* La₂Cu₂Ga (space group P4/mbm), (101) face, slab thickness = 7.0 Å: WC work function φ 2.36 eV
* A15 Mo3Sn (space group Pm-3n), La substituting for Mo, 8.33% La: r2SCAN+D3(BJ)-ATM D(E) averaged from about 0.4 eV below to about 0.4 eV above EF 0.565 states/eV per atom
* HfZrPtTe₆ (space group P3m1), neutral Te monovacancy (site 3 of 6), 36-atom supercell, elemental reference states: MS0 (remark: doubtful: it includes the strain energy of another functional's geometry) E_form 2.93 eV
* Mg₂Y (space group I4₁/amd): r²SCAN D(E) averaged from about 0.4 eV below to about 0.4 eV above EF 0.867 states/eV per atom
* YSiTe₃ (space group P-31m), two-dimensional crystal, 2 monolayers: rVV10 EA 4.85 eV
* AlSnS₂ (space group R-3m), (11-20) face, slab thickness = 6.9 Å: SCAN+rVV10 work function φ 5.64 eV
* SiC₂N₄ (space group Pn-3m), Ru incorporated on the Si sublattice, 1 of 8 replaced: r²SCAN cell parameter a 6.695 Å, average distance from the impurity site to the 4 nearest atoms 1.868 Å, relative variation of the volume per atom 2.431 %
* Pb₅Se₂Te₃ (space group Immm), (100) face, slab thickness = 8.9 Å: PBEsol (remark: doubtful: the cells may differ in a second way, such as a distortion that only some of them made, so their differences needn't come from the stated change) EA 3.90 eV
* Ti₂Au₂C (space group R-3m): BEEF-vdW D(E) averaged from about 0.2 eV below to about 0.2 eV above EF 0.474 states/eV per atom
* hexagonal LaH₃O₃: HSE06 calculated bandgap 5.37 eV
* Ti3Pt (space group Pm-3n): vdW-DF-cx mean atomic volume 15.6 Å³ per atom [experiment: volume 15.91 Å³/atom (diffraction)]
* RbKHgTe (space group F-43m), Sr incorporated on the K sublattice, 1 of 8 replaced: BLYP+D3 (remark: doubtful) energy of substitution -0.01 eV
* AgInSeTe (space group R3m), S incorporated on the Te sublattice, 1 of 7 replaced: PBEsol D(E) averaged from about 0.4 eV below to about 0.4 eV above EF 0.268 states/eV per atom
* Heusler-type trimanganese silicide, Ir incorporated on the Mn sublattice (next to 8 Mn), dopant: Ir, 16.7%: v2-sregTM D(E) averaged from about 0.4 eV below to about 0.4 eV above EF 0.689 states/eV per atom, electron spin polarization in an energy window around EF -10.72 %, total spin moment per cell 7.932 μ_B, highest spin magnetic moment among all atomic sites 1.887 μ_B
* TiNb₂WAl₁₂ (space group Cmm2), neutral C interstitial, cell size N_atoms = 48: r2SCAN-L D(E) averaged from about 0.4 eV below to about 0.4 eV above EF 0.225 states/eV per atom
* D03 Cu₃Al, Zn incorporated on the Cu sublattice (next to 8 Cu), 1 of 24 replaced: BEEF-vdW (remark: doubtful: the k-mesh, or the interpolation on it, may be too coarse) D(E) averaged from about 0.4 eV below to about 0.4 eV above EF 0.269 states/eV per atom
* Ti2NbVO8 (space group Immm), Ru substituting for Ti, 1 in 8: r²SCAN (remark: doubtful) energy of substitution 6.39 eV
* Fe₂Pt₃Ni (space group P4/mmm): EAM (force field) compression modulus 212 GPa
* aluminium (space group Immm): PBEsol cell parameter a 2.826 Å, lattice parameter b 2.842 Å, lattice constant c 4.026 Å
* PdZrAs₂ (space group P4/nmm), (100) face, slab thickness = 5.8 Å: optB88-vdW (remark: doubtful) D(E) averaged from about 0.2 eV below to about 0.2 eV above EF 0.725 states/eV per atom
* CaMg₂Ti₂O₇ (space group Imm2): DD-r2SCANH calculated largest energy gap near the Fermi level 4.818 eV, calculated highest occupied to lowest unoccupied eigenvalue gap 4.818 eV
* Hf₅ScAu₈ (space group Amm2): PBEsol mean atomic volume 18.5 Å³ per atom
* Sc₄PtCu₂Ga (space group R-3m), (10-10) face, slab thickness = 4.0 Å: r2SCAN+SOC (remark: doubtful: it includes the strain energy of another functional's geometry) specific surface energy 1.55 J m-2
* KSr₂InBr₆ (space group R3), neutral K-on-Sr antisite (site 2 of 2), cell size N_atoms = 30: vdW-DF-cx total spin moment per cell 1 μ_B, highest spin magnetic moment among all atomic sites 0.380 μ_B